Computed values

| Crystal | Space group | System | Functional | Result | lab value |
|---|---|---|---|---|---|
| W₃V₂TiN₆ | Imm2, No. 44 | -1.5% uniaxial strain along [001] | DFT (r2SCAN) | length of lattice vector a 5.528 angstrom; unit-cell edge length b 8.528 angstrom; lattice constant c 4.823 angstrom; crystallographic density D_x 11.47 g cm⁻³; mean distance to the closest neighbouring atom 2.113 angstrom; minimum distance from W to its nearest neighbors 2.121 angstrom | - |
| AgZrS2 | R3m | - | DFT-PBE | length of lattice vector a 3.627 angstrom; lattice constant c 20.67 angstrom; crystallographic density D_x 5.567 g cm⁻³; mean distance to the closest neighbouring atom 2.643 angstrom | - |
| Sn₂AsF | Pmn2₁, No. 31 | at 1.5 GPa | rev-vdW-DF2 | length of lattice vector a 3.970 angstrom; unit-cell edge length b 9.780 angstrom; lattice constant c 4.973 angstrom; crystallographic density D_x 5.699 g cm⁻³; mean distance to the closest neighbouring atom 2.510 angstrom; minimum distance from As to its nearest neighbors 2.662 angstrom | - |
| WCrN₂ | Pmm2, No. 25 | -1% uniaxial strain along [010] | DFT-PBEsol | length of lattice vector a 2.745 angstrom; unit-cell edge length b 2.746 angstrom; lattice constant c 4.777 angstrom; crystallographic density D_x 12.17 g cm⁻³; mean distance to the closest neighbouring atom 2.088 angstrom; minimum distance from N to its nearest neighbors 2.068 angstrom | - |
| Al₄PAs₂Sb | Pmm2, No. 25 | +1.6% uniaxial strain along [100] | DFT-PBEsol | length of lattice vector a 4.130 angstrom; unit-cell edge length b 8.147 angstrom; lattice constant c 5.676 angstrom; crystallographic density D_x 3.570 g cm⁻³; mean distance to the closest neighbouring atom 2.447 angstrom; minimum distance from Sb to its nearest neighbors 2.618 angstrom | - |
| WSSe | P3m1, No. 156 | - | PBE+D3(BJ) | length of lattice vector a 3.215 angstrom; lattice constant c 24.94 angstrom; crystallographic density D_x 8.775 g cm⁻³; mean distance to the closest neighbouring atom 2.462 angstrom | - |
| Bi₂Sb₂Se₃Te₃ | Cm, No. 8 | -1% uniaxial strain along [010] | PBE+D3(BJ) | length of lattice vector a 19.68 angstrom; unit-cell edge length b 4.168 angstrom; lattice constant c 7.311 angstrom; crystallographic density D_x 7.142 g cm⁻³; mean distance to the closest neighbouring atom 2.920 angstrom; minimum distance from Se to its nearest neighbors 2.793 angstrom | - |
| orthorhombic ZnSiN2 | Pna21 | +1% biaxial strain in the (010) plane | DFT-PBE | length of lattice vector a 5.336 angstrom; unit-cell edge length b 6.269 angstrom; lattice constant c 5.123 angstrom; crystallographic density D_x 4.708 g cm⁻³; mean distance to the closest neighbouring atom 1.833 angstrom; minimum distance from N to its nearest neighbors 1.753 angstrom | ZnSiN2 (Pna21): a = 5.246, b = 6.28, c = 5.022 Å (powder XRD, on the paper's own axes) |
| AlSc₂N₃ | P-3m1, No. 164 | +2% uniaxial strain along [11-20] | DFT-PBEsol | length of lattice vector a 3.081 angstrom; lattice constant c 14.93 angstrom; crystallographic density D_x 4.246 g cm⁻³; mean distance to the closest neighbouring atom 2.134 angstrom; minimum distance from N to its nearest neighbors 2.071 angstrom; longest N bond length in the first coordination shell 2.225 angstrom | - |
| Al₄Ni₃ | C2/m, No. 12 | - | DFT-PBEsol | length of lattice vector a 11.24 angstrom; unit-cell edge length b 3.843 angstrom; lattice constant c 4.770 angstrom; crystallographic density D_x 4.810 g cm⁻³; mean distance to the closest neighbouring atom 2.394 angstrom; cell angle beta (conventional cell) 107.9 deg | - |
| InGaNAs | Pmm2 | - | DFT-PBEsol | length of lattice vector a 3.540 angstrom; unit-cell edge length b 3.853 angstrom; lattice constant c 5.455 angstrom; crystallographic density D_x 6.103 g cm⁻³; mean distance to the closest neighbouring atom 2.176 angstrom; minimum distance from N to its nearest neighbors 2.036 angstrom | - |
| ZnHg₂CdS₄ | Cm, No. 8 | - | DFT-PBE | length of lattice vector a 13.71 angstrom; unit-cell edge length b 4.112 angstrom; lattice constant c 7.162 angstrom; crystallographic density D_x 5.903 g cm⁻³; mean distance to the closest neighbouring atom 2.468 angstrom; cell angle beta (conventional cell) 99.70 deg | - |